DFT results

Compound & Space group & System & Method & Remark & Result & experiment \\
\hline
O₂Ti & P4₂/nmc & - & PBE & - & ρ_calc 4.333 g/cm³; mean nearest-neighbour distance 1.895 Å; a-axis length 3.394 Å; cell parameter along the c axis 5.314 Å; average Ti-site bond length (4 nearest neighbors) 1.895 Å & O2Ti (phase not stated): density = 4.26 g/cm³ \\
Pb₄S₃Se & R3̄m & (0001) biaxial strain, ε = -3% & PET-OMat-S (machine-learned potential) & - & E_strained − E_unstrained 10.08 meV atom⁻¹; average in-plane stress (tensile positive) -2.028 GPa & - \\
O₆RuSr₂Zr & P4/mmm & - & SevenNet-0 (machine-learned potential) & - & E_f -2.49 eV atom⁻¹ & - \\
As₄BGaY₂ & Pm & - & PET-MAD-S 1.6 (machine-learned potential) & without LO-TO splitting & maximum zone-center phonon frequency (no LO-TO splitting) 617 cm^-1 & - \\
Se₂Te₃Zn₅ & I4̄m2 & - & PBE & doubtful: it includes the strain energy of another functional's geometry & E_f -0.54 eV atom⁻¹ & - \\
H₂Tb & Fm3̄m & (111) biaxial strain, ε = -1.5% & PBEsol & not the ground state & average vF 0.586 10⁵ m/s; spin polarisation of the electronic states near the Fermi level -92.91 %; largest atomic spin magnetic moment 5.780 μ_B; E_strained − E_unstrained 2.829 meV atom⁻¹; average in-plane stress (tensile positive) -2.715 GPa & unstrained H2Tb (Fm-3m): ordered moment = 7.6 μB (for Tb, 4.6 K, neutron diffraction) \\
AlBr₄Li & - & isolated sheet, lattice parameters set to LiAlCl₄ values & HSE06 & - & calculated E_gap 3.96 eV & - \\
Si₂W & P6/mmm & - & PBE & - & electronic DOS in a window of about ±0.2 eV centered on the Fermi energy 0.416 states/eV per atom; average vF 8.152 10⁵ m/s; energy per atom referenced to the P6222 structure 604.4 meV atom⁻¹ & - \\
Co₂Hf & Fd3̄m & P = 12 GPa & r2SCAN & - & average volume per atom 12.4 Å3/atom & Co2Hf (Fd-3m) at ambient pressure: volume = 13.68 Å³/atom (diffraction) \\
Br₂Ni & - & isolated sheet & HSE06 & - & E_vac − E_VBM 7.33 eV & - \\
As₂BGa & R3m & lattice parameters set to GaBP₂ values & PBE & without LO-TO splitting & maximum zone-center phonon frequency (no LO-TO splitting) 711 cm^-1 & - \\
CGeSnTi & Pmm2 & - & PBEsol & - & ρ_calc 5.525 g/cm³; mean nearest-neighbour distance 2.199 Å; a-axis length 3.389 Å; b-axis lattice constant 3.445 Å; cell parameter along the c axis 6.468 Å; average Ti-site bond length (2 nearest neighbors) 2.006 Å & - \\
BiO₃Ru & R3c & (0001) biaxial strain, ε = -3.6% & r2SCAN & - & electronic DOS in a window of about ±0.2 eV centered on the Fermi energy 0.680 states/eV per atom; E_strained − E_unstrained 22.19 meV atom⁻¹; average in-plane stress (tensile positive) -6.668 GPa & - \\
GeSn & P6₃/mmc & - & PBEsol & - & bulk elastic modulus 53 GPa & - \\
O₈SiZr₃ & P2/m & - & GW (G0W0@PBE) & - & calculated E_gap 4.34 eV & - \\
K5RbS6 & Amm2 & -3% biaxial strain in the (100) plane & PBE & without LO-TO splitting & maximum zone-center phonon frequency (no LO-TO splitting) 471 cm^-1 & - \\
Al₂Au & Fm3̄m & lattice parameters set to Al₂Cu values & PBE & without LO-TO splitting & maximum zone-center phonon frequency (no LO-TO splitting) 332 cm^-1 & - \\
CdO₂Sn & P4mm & - & PBE0@PBE & doubtful: the step to a band edge, which was taken from another method's bands, may not hold here & calculated E_gap 1.87 eV & - \\
WSe2 & - & sheet, +2.4% biaxial strain in its plane & LDA & - & vacuum work function 5.28 eV & - \\
CuAlO2 & P3m1 & on the lattice of CuGaO2 & PW91 & - & electronic DOS in a window of about ±0.2 eV centered on the Fermi energy 0.355 states/eV per atom; average vF 1.314 10⁵ m/s & - \\
Ag₃Br₂Cl₂Li & P4mm & +2% [100] uniaxial strain, lateral dimensions fixed & GFN1-xTB (tight binding) & - & calculated E_gap 1.60 eV & - \\
AlCoTaTi & Pmmm & - & PET-OMat-S (machine-learned potential) & - & E_f -0.23 eV atom⁻¹ & - \\
AlLuO₃ & R3m & (0001) biaxial strain, ε = -2% & PBE & - & εzz (z normal to the (0001) plane) 2.023 % & - \\
ScCo6AsP3 & P-6m2 & - & PBEsol & - & electronic DOS in a window of about ±0.4 eV centered on the Fermi energy 0.696 states/eV per atom & - \\